First-principles data

Formula & Symmetry & System & Functional & Remark & Result & measured \\
\hline
pyrochlore Bi2Ru2O7 & - & -0.5% isotropic strain within the (001) plane & DFT (LDA) & - & theoretical density 9.274 g cm⁻³; mean nearest-neighbour (NN) spacing 2.028 Å; d_min(Bi–first shell) 2.200 Å; maximum distance from Bi to its first-shell neighbors 2.200 Å & - \\
BaAl2SnO6 & R32 & - & DFT-PBE & - & theoretical density 5.871 g cm⁻³; mean nearest-neighbour (NN) spacing 2.016 Å; cell parameter a 5.411 Å; cell length c 13.59 Å; average distance from the Sn site to its 3 nearest neighbors 2.074 Å & - \\
Cd3Sb2 & Pn-3m & - & DFT-PBEsol & - & theoretical density 6.382 g cm⁻³; mean nearest-neighbour (NN) spacing 2.906 Å; cell parameter a 6.711 Å; average distance from the Cd site to its 4 nearest neighbors 2.906 Å & Cd3Sb2 (monoclinic): density 7.07 g/cm³ \\
EuTl2 & P63/mmc & - & DFT-PBEsol & - & theoretical density 10.88 g cm⁻³; mean nearest-neighbour (NN) spacing 3.101 Å; cell parameter a 5.038 Å; cell length c 7.785 Å; average distance from the Eu site to its 14 nearest neighbors 3.566 Å & a = 5.035, c = 7.964 Å (powder, diffraction) \\
CsAg4Se3 & P4/mmm & - & DFT (LDA) & - & theoretical density 7.132 g cm⁻³; mean nearest-neighbour (NN) spacing 2.738 Å; cell parameter a 4.254 Å; cell length c 10.31 Å; average distance from the Ag site to its 8 nearest neighbors 2.836 Å & - \\
Ni2RhAl3 & P4/mmm & - & DFT-PBE & - & theoretical density 6.612 g cm⁻³; mean nearest-neighbour (NN) spacing 2.528 Å; cell parameter a 2.930 Å; cell length c 8.814 Å; average distance from the Ni site to its 8 nearest neighbors 2.516 Å & - \\
GeHfO4 & P21 & - & DFT-PBE & - & theoretical density 3.980 g cm⁻³; mean nearest-neighbour (NN) spacing 1.820 Å; cell parameter a 6.120 Å; unit-cell edge length b 5.297 Å; cell length c 8.111 Å; angle β between the conventional lattice vectors a and c 90.03 deg & - \\
RhCoAl2 & C2/m & - & DFT-PBEsol & not the ground state & theoretical density 6.948 g cm⁻³; mean nearest-neighbour (NN) spacing 2.493 Å; cell parameter a 7.984 Å; unit-cell edge length b 2.791 Å; cell length c 4.738 Å; angle β between the conventional lattice vectors a and c 102.3 deg & - \\